First-principles data

compound, space group, case, expt., method, remark, result
KRbNa2S2, P4mm, -, -, AM05, -, mean electron mass 0.29 electron masses
SnGe3Si8, P3m1, -, -, PBEsol, -, elastic constant C44 46.64 GPa; Poisson's ratio (Hill average) 0.244; Vickers hardness (empirical estimate) 7.452 GPa; longitudinal speed of sound in a polycrystal 6.379 km/s; transverse speed of sound in a polycrystal 3.714 km/s; elastic Debye temperature 439.7 K
MnAu4, I4/m, -, -, r²SCAN, -, volume 17.0 Å³ per atom
AuBiAs, P3m1, -, -, SevenNet-l3i5 (machine-learned potential), -, elastic constant C11 87.94 GPa; elastic constant C12 65.29 GPa; elastic constant C13 57.15 GPa; elastic constant C33 66.16 GPa; elastic constant C44 -28.45 GPa
ordered NiSn1.25Ge0.75, P-43m, +0.8% strain applied along the [001] axis, -, PBEsol, without LO-TO splitting, top optical phonon 218 cm⁻¹
α-Sn, -, -, -, LDA, -, density of states within about 0.2 eV of the Fermi level 0.064 states/eV per atom
MgGa2, R-3m, -, -, PBEsol, -, density of states within about 0.2 eV of the Fermi level 0.467 states/eV per atom; mean Fermi velocity 9.243 10⁵ m/s; elastic constant C11 40.31 GPa; elastic constant C12 56.80 GPa; elastic constant C13 30.76 GPa; elastic constant C33 87.89 GPa
MnNiCu2, I-4m2, -, -, HSE06, -, computed band gap 0.00 eV
CuO, P42/mmc, -, "CuO (C2/c): Poisson's ratio = 0.31 (polycrystal, measured elastic data extrapolated to full density)", r²SCAN, -, elastic constant C13 138.0 GPa; elastic constant C33 382.2 GPa; elastic constant C44 8.20 GPa; Poisson's ratio (Hill average) 0.434
ZrPdIn5, P4/mmm, -, -, PBEsol, -, elastic constant C33 122.3 GPa; elastic constant C44 26.54 GPa; Poisson's ratio (Hill average) 0.367; longitudinal speed of sound in a polycrystal 3.761 km/s; transverse speed of sound in a polycrystal 1.724 km/s; elastic Debye temperature 207.6 K
CsBH4, F-43m, -, -, DSH, -, computed smallest direct gap 9.348 eV
NbRh3, Pm-3m, -2% biaxial strain in the (111) plane, -, LDA, -, density of states within about 0.2 eV of the Fermi level 0.548 states/eV per atom; mean Fermi velocity 5.378 10⁵ m/s
MoN, P63/mmc, "[0001] axis strained by +1%, remaining dimensions unchanged", -, PBEsol, without LO-TO splitting, top optical phonon 595 cm⁻¹
gray As, R-3m, -3% uniaxial strain along [11-20], -, HISS, -, density of states within about 0.2 eV of the Fermi level 0.065 states/eV per atom
Cd2Zn3S4Se, I-4m2, keeping the Mg2Zn3S4Se lattice, -, PBE0+SOC, -, computed band gap 3.03 eV
ZnAl2O4 spinel, Fd-3m, -0.75% strain applied along the [111] axis, "unstrained ZnAl2O4 (Fd-3m): highest zone-centre phonon = 758 cm⁻¹ (single crystal, Raman)", r2SCAN+D3(BJ), without LO-TO splitting, top optical phonon 793 cm⁻¹
ZrTaGa, Imma, -, -, rMS-RPBEl, -, volume 18.7 Å³ per atom
Ti3Cr2, R-3m, -, -, BEEF-vdW, -, energy of formation 0.01 eV per atom
Na4AuIBrCl, P2/m, -1.6% uniaxial strain along [001], -, r²SCAN, -, computed smallest direct gap 2.810 eV
Cs3H2F, Immm, -, -, PBEsol, without LO-TO splitting, top optical phonon 614 cm⁻¹
rutile SnO2, -, biaxially strained by -3.6% in the (100) plane, "unstrained SnO2 (rutile, P42/mnm): highest zone-centre phonon = 777 cm⁻¹ (single crystal, B2g mode)", PBEsol, without LO-TO splitting, top optical phonon 749 cm⁻¹
CaZnCN, P4/nmm, -, -, vdW-DF3-opt2, -, computed band gap 0.00 eV
Al2BP3, I-4m2, +4.5% shear strain between [001] and [110], -, r²SCAN, -, energy relative to the unstrained cell 8.602 meV/atom; shear stress 3.521 GPa
Cs2MnF2Cl4, I4/mmm, -, -, r²SCAN, doubtful, hole mass (harmonic mean over directions) 1.562 m_e